compound; symmetry; case; experiment; theory; result
L12 NbCo3; Pm-3m; -; -; PET-OMAD-S (machine-learned potential); lowest optical phonon at the zone centre (negative if imaginary) 201.4 cm⁻¹
hexagonal BaAlBO3F2; P-62c; (0001) biaxial strain, ε = -1%; unstrained BaAlBO3F2 (P-62c): optical gap 7.52 eV (UV absorption edge); PBE0@PBE; computed band gap 9.1 eV